## SnMoO4 (space group I41md)
CHGNet 0.3.0 (machine-learned potential) results
mean atomic volume: 12.4 Å³ per atom

## rhombohedral Pb2SeS (space group R-3m, rhombohedral), 2/2 superlattice
SevenNet-0 (machine-learned potential) results
mean atomic volume: 28.6 Å³ per atom

## orthorhombic MgCdTe2 (space group Pmmn, orthorhombic), 2/2 superlattice
PBEsol results
mean atomic volume: 26.4 Å³ per atom

## orthorhombic MnFe (space group Cmcm, orthorhombic)
MEAM (force field) results
mean atomic volume: 12.2 Å³ per atom

## A15 Mo3Pt
PET-MAD-S 1.6 (machine-learned potential) results
mean atomic volume: 15.5 Å³ per atom
measured: volume 15.50 Å³/atom (diffraction)

## beta-Ti3Au (space group Pm-3n, cubic)
r²SCAN results
mean atomic volume: 16.5 Å³ per atom
measured: volume 16.54 Å³/atom (diffraction)

## hexagonal InCu (space group P6_3/mmc, hexagonal)
r²SCAN results
mean atomic volume: 18.6 Å³ per atom

## orthorhombic TiVB2 (space group Pmc2_1, orthorhombic), 2/2 superlattice
PET-MAD-S 1.6 (machine-learned potential) results
mean atomic volume: 9.8 Å³ per atom

## monoclinic BaSrCa2Ag2 (space group C2/m, monoclinic), 2/2 superlattice
r²SCAN results
mean atomic volume: 35.7 Å³ per atom

## Cu3Ag3Al2 (space group Pmm2), 1 + 1 superlattice
EAM (force field) results
mean atomic volume: 15.4 Å³ per atom

## rhombohedral AgInSeS (space group R-3m, rhombohedral), 2/2 superlattice
PET-OMat-S (machine-learned potential) results
mean atomic volume: 21.6 Å³ per atom

## orthorhombic Ir2SnGe (space group Pbcm, orthorhombic), 2/2 superlattice
PBEsol results
mean atomic volume: 17.3 Å³ per atom